First-principles data

TM run on Pb2SeTe (Pmn21), (100) surface, 6.8 Å film finished: calculated min. direct gap = 0.958 eV; vs lab value: bulk PbSe0.5Te0.5 (alloy, Fm-3m): band gap 0.3 eV (300 K, optical gap)
r2SCAN+SOC run on Cu2RhSe4 (P2/m), Cl substitutional on Se (Cl(Se)) (next to 2 Cu and 2 Rh), 1-in-16 replacement (remark: doubtful: it includes the strain energy of another functional's geometry) finished: energy of substitution = -0.62 eV